DFT results

At the G0W0 from r2SCAN (with r2SCAN's spin-orbit coupling added) level, Al$_{2}$MgGeN$_{4}$ in I$\bar{4}$2m shows a calculated smallest direct gap from G0W0 with spin-orbit coupling of 5.37 eV and a calculated G₀W₀+SOC gap difference E$_{g}$(direct) − E$_{g}$(fundamental) of 0.00 eV. According to derived from AMSET without the carriers' screening of phonons (r2SCAN's bands fitted to HSE06's, with spin-orbit coupling), and from the phonons' Boltzmann equation (r2SCAN), InBaGeH in P3m1 has a maximum p-type thermoelectric figure of merit at 600 K (κ$_{L}$ scaled from 300 K) of 0.245. According to DFT-r2SCAN, TaMo2 in I4/mmm has a net magnetic moment μ of 0.00 Bohr magnetons per atom. According to DFT-HSE06, PbSb$_{2}$Te$_{4}$ in R$\bar{3}$m has a calculated energy band gap of 0.46 eV. At the DFT-r2SCAN level, AgCdGaTe3 in Cm shows a phononic thermal conductivity κ$_{ph}$ parallel to the crystallographic a axis at 300 K from the BTE at the r2SCAN level of 1.71 W/m·K, a BTE-calculated b-direction phonon thermal conductivity κ$_{ph}$ at 300 K in r2SCAN of 2.18 W/m·K, a lattice contribution to the c-axis thermal conductivity at 300 K from Boltzmann transport theory at the r2SCAN level of 1.81 W/m·K, a cutoff MFP giving half of the total lattice thermal conductivity at 300 K by the BTE with the r2SCAN meta-GGA of 69.1 nm, an average lattice thermal conductivity κ$_{L}$ at 300 K without isotope scattering (Boltzmann transport equation, r2SCAN) of 1.90 W/m·K and a four-phonon scattering rate of heat-carrying phonons normalized to their total rate at 300 K (Boltzmann equation, r2SCAN functional) of 25.4 %. According to DFT-r2SCAN, Ni3Si in Pm-3m has a shear modulus of 117 GPa and a Young's modulus E of 302 GPa. Measurements on it find a Young's modulus of 139.3 GPa. At the r2SCAN+rVV10 level, orthorhombic germanium selenide shows a phononic thermal conductivity κ$_{ph}$ parallel to the crystallographic a axis at 300 K from the BTE at the r2SCAN level of 1.41 W/m·K, a BTE-calculated b-direction phonon thermal conductivity κ$_{ph}$ at 300 K in r2SCAN of 8.98 W/m·K, a lattice contribution to the c-axis thermal conductivity at 300 K from Boltzmann transport theory at the r2SCAN level of 3.69 W/m·K, a cutoff MFP giving half of the total lattice thermal conductivity at 300 K by the BTE with the r2SCAN meta-GGA of 24.0 nm, an average lattice thermal conductivity κ$_{L}$ at 300 K without isotope scattering (Boltzmann transport equation, r2SCAN) of 4.93 W/m·K and a four-phonon scattering rate of heat-carrying phonons normalized to their total rate at 300 K (Boltzmann equation, r2SCAN functional) of 12.0 %. Experiment gives it a thermal conductivity of 2.5 W/(m K) (300 K) and a thermal conductivity of 1.8 W/(m K) (polycrystal, 300 K). At the DFT-PBEsol level, Sc$_{5}$O$_{5}$N in C2/m shows a ρ(300 K) for 8 nm × 8 nm wire of 24.3 μΩ cm. At the DFT-r2SCAN level, Sn$_{3}$Fe$_{2}$ZnCu$_{6}$S$_{12}$ in I$\bar{4}$ shows a largest atom-resolved magnetic moment of 3.23 μ_B, a μ_0M_s of 0.00 T and an energy gain of the FM state over the most stable alternative spin configuration of -6 meV per magnetic atom. At the r2SCAN+rVV10, from the optical spectrum level, Mo$_{3}$KS$_{3}$ in P6$_{3}$/m (wavelength: 633, thickness: 10) shows a plasma frequency of the conduction electrons of 1.89 eV. At the DFT-r2SCAN level, Zr3O in Cmmm shows a r2SCAN resistivity of a square wire of width 8 nm at 300 K, including any spin-orbit correction of 27.4 μΩ cm, an electron Drude lifetime τ$_{D}$ at T = 300 K from r2SCAN, with spin–orbit correction if any of 13.2 fs, a r2SCAN Ziman electron-phonon resistivity at 77 K, SOC-corrected where applicable of 3.21 μΩ cm, an unscreened free-carrier plasma energy (r2SCAN meta-GGA, any SOC correction included) of 3.83 eV, a d ln ρ$_{e}$-ph/dT at T = 300 K (r2SCAN, SOC-corrected where applicable) of 0.379 % per K and a resistivity anisotropy ρ$_{max}$/ρ$_{min}$ (r2SCAN, with any spin-orbit correction) of 2.38. At the DFT-r2SCAN level, a (001) slab of CZTS (Cu$_{2}$ZnSnS$_{4}$) in I$\bar{4}$2m shows a surface energy γ of 0.41 J/m^2. According to HSE06+D3, orthorhombic Cu$_{2}$BaSe$_{2}$ has a calculated smallest direct gap of 1.72 eV, a ρ of 6.81 g cm⁻³ and an energy relative to the most stable decomposition products of -51 meV per atom. When it is measured, the optical gap is 1.8 eV (roughly, at room temperature, by optical transmission and diffuse reflectance, on a polycrystal). According to DFT-r2SCAN, AgYSi in P$\bar{6}$2m has a charge-current spin polarization P$_{j}$ (majority spin positive) of 0.00 %, a minimum plasma frequency over all directions of 0.99 eV, a plasma frequency maximized over polarization directions of 1.79 eV, a product of bulk resistivity and electron mean free path of 99.4 10⁻¹⁶ Ω m², a minimum ρλ over the transport axes of 61.5 10⁻¹⁶ Ω m² and a resistivity × electron MFP, worst axis of 143.8 10⁻¹⁶ Ω m². According to r2SCAN+rVV10, for the best-conducting or the mean polarisation, Cu$_{5}$S$_{4}$ in I$\bar{4}$2m has a ħω_p of the lowest plasmon (most conductive polarisation or polarisation average) of 2.14 eV. According to full matrix elements in PBEsol, on HSE06's bands, ordered AgGa$_{0.5}$Al$_{0.5}$Te$_{2}$ in I$\bar{4}$ has a mobility of electrons from a full-matrix-element calculation of 1700 cm2/V·s.